Calculated properties

* LaCrGe3 in P63/mmc, #194, +3% biaxial strain in the (11-20) plane: DFT-r2SCAN net magnetic moment 0.44 μB/atom; vs measured: unstrained LaCrGe3 (hexagonal, P63/mmc): saturation moment per atom = 0.25 μB
* ordered Cd0.2Hg0.8S in Imm2, #44: DFT-PBEsol bulk modulus 60 GPa
* ordered Cd0.5Zn0.5S in Pm, #6: Stillinger-Weber (force field) volume 22.2 Å³/atom
* calcite-type indium borate: DFT-r2SCAN calculated smallest direct gap 4.023 eV
* double perovskite MgPb2TeO6 in Fm-3m, #225, +0.75% biaxial strain in the (001) plane: DFT-PBEsol lowest optical phonon at the zone centre (negative if imaginary) -122.1 cm⁻¹
* VHfTaC3 in P3m1, #156: DFT-r2SCAN calculated band gap 0.00 eV
* ordered Cs0.5Rb0.5Cl in P4/mmm, #123, +2% biaxial strain in the (001) plane, other dimensions held: PET-MAD-S 1.6 (machine-learned potential) energy relative to the unstrained cell 3.876 meV/atom, mean in-plane stress, positive in tension 0.897 GPa
* TaNb2P3 in Amm2: PET-OMat-S (machine-learned potential) bulk modulus 191 GPa
* Nb2O3Se in P3m1, +3% biaxial strain in the (0001) plane, other dimensions held: PBE+D2 density of states within about 0.2 eV of the Fermi level 0.998 states/eV per atom
* Sc5InN6 in P-3m1: DFT-r2SCAN (remark: without LO-TO splitting) highest zone-center phonon frequency 662 cm-1
* In3As2Sb in P3m1: PET-OMat-S (machine-learned potential) volume 31.9 Å³/atom
* Sr3LaTaAl3O12 in Amm2, #38, +1.6% uniaxial strain along [100]: DFT-PBEsol longest distance from O to its first shell of neighbours 1.972 Å, mean transverse strain -0.422 %
* FeCoNi in P3m1: revTPSS net magnetic moment 1.67 μB/atom; vs measured: Fe0.3333Co0.3333Ni0.3333 (alloy, Fm-3m): saturation moment per atom = 1.7 μB (5 K, SQUID magnetometry)
* boron nitride in P63/mmc, #194, +0.5% biaxial strain in the (0001) plane: HSE06@PBE calculated smallest direct gap 4.881 eV; vs measured: BN (hexagonal layered, P63/mmc): smallest direct gap = 6.36 eV (film, 300 K, photocurrent excitation spectroscopy)
* Ga2AlP3 in Cmc21, #36, Cmc21 order with 56% unlike pairs: GFN1-xTB (tight binding) energy relative to the Cmc21 order with 44% unlike pairs -7.486 meV/atom
* Cd2HgS3 in P3m1, #156, +2% biaxial strain in the (0001) plane, other dimensions held: DFT-r2SCAN hole mass (harmonic mean over directions) 0.175 m_e
* 2H-silicon carbide: DFT-r2SCAN formation energy -0.36 eV/atom; vs measured: SiC (β, F-43m): formation enthalpy = -65 kJ/mol (298.15 K)
* Sc2InGaO6 in Cm, #8: MACE-MPA-0 (machine-learned potential) volume 12.5 Å³/atom
* InGa2As3 in C222, #21: DFT-PBEsol energy relative to the I-4m2 order -0.685 meV/atom
* mercury(II) phosphide in Pn-3m, #224: DFT-PBEsol formation energy 0.42 eV/atom
* AuCuSn2 in P-31m, #162, +1.2% uniaxial strain along [1-100]: PET-OMat-S (machine-learned potential) energy relative to the unstrained cell 0.828 meV/atom, uniaxial stress, positive in tension 0.971 GPa
* Ga2AlP2As in P3m1, #156: PBEsol+D3(BJ) mean electron effective mass 0.14 m_e
* CdZn2S3 in P3m1: DFT (LDA) elastic constant C33 143.2 GPa, elastic constant C44 23.73 GPa
* CsLiCaF4 in P4/mmm, #123: HSEsol calculated band gap 6.32 eV
* Al3PAs2 in I-4m2, +2.25% uniaxial strain along [100]: PBE+D3(BJ) volume 22.2 Å³/atom
* Li2Co3NbO8 in R-3m: DFT-PBE volume 9.9 Å³/atom
* Gd3Ir4As4 in I-43m, #217: PBE+U formation energy -0.56 eV/atom
* HfZr2N3 in Immm, #71, +2% biaxial strain in the (100) plane, other dimensions held: DFT-PBEsol density of states within about 0.2 eV of the Fermi level 0.332 states/eV per atom, energy relative to the unstrained cell 18.17 meV/atom, mean in-plane stress, positive in tension 11.80 GPa
* In3Al4P3As4 in R3m, #160, -1.6% uniaxial strain along [0001]: DFT (LDA) (remark: doubtful: it includes the strain energy of another functional's geometry) energy relative to the unstrained cell 0.424 meV/atom
* Cu2InGaO4 in P-3m1, #164: DFT-PBEsol mean electron effective mass 0.46 m_e
* SrAu5 in P6/mmm, #191: vdW-DF2 (remark: doubtful) density of states within about 0.2 eV of the Fermi level 0.365 states/eV per atom
* zinc-blende aluminum phosphide in F-43m, #216, +1.6% biaxial strain in the (001) plane: PBEsol+D3(BJ) mean electron effective mass 0.33 m_e